First-principles data

DFT (PBEsol) run on In6As5N (P31m) finished: lowest zone-center optical phonon frequency (negative if imaginary) = 40.84 cm-1
r2SCAN meta-GGA run on Rh2O3(II)-type In2O3, (001) plane strained biaxially by +0.5% finished: E_strain = 0.471 meV atom⁻¹, average in-plane stress (tensile positive) = 1.496 GPa
LDA (VWN) run on WSSe (R3m) finished: calculated minimum vertical band gap = 1.802 eV [observed: WSSe (alloy, P63/mmc): optical gap = 1.77 eV (1 layer, micro-photoluminescence peak)]
PBE+D3(BJ) run on HfReS2Se2 (P3m1) finished: formation energy from the elements = -0.76 eV/atom
DFT (PBE) run on HfGe3O8 (C2/m) finished: average electron effective mass = 0.27 m₀
AM05 run on hcp Li (P63/mmc) finished: density of states within about 0.2 eV of the Fermi energy = 0.490 states/eV per atom, mean Fermi speed = 7.859 10⁵ m/s
GW (G0W0 from PBE) run on Y2GeSiO7 (Cm), +1% biaxial strain in the (010) plane finished: calculated minimum vertical band gap = 6.477 eV
r2SCAN meta-GGA run on CdHg5Se6 (P1) finished: formation energy from the elements = -0.31 eV/atom
DFT (PBEsol) run on Ru2IrAg (Pmm2) finished: formation energy from the elements = 0.41 eV/atom
DFT (PBE) run on TaCo4Ni3Si4 (Pm) finished: density of states within about 0.4 eV of the Fermi energy = 0.766 states/eV per atom
BLYP run on In3GaBN5 (R3m) (remark: doubtful: the gap is so narrow that the bands may be inverted) finished: reciprocal of the direction-averaged inverse hole effective mass = 0.123 m₀
HSE06@PBE run on CdMg2ZnTe4 (Cm) finished: calculated VBM–CBM gap = 2.18 eV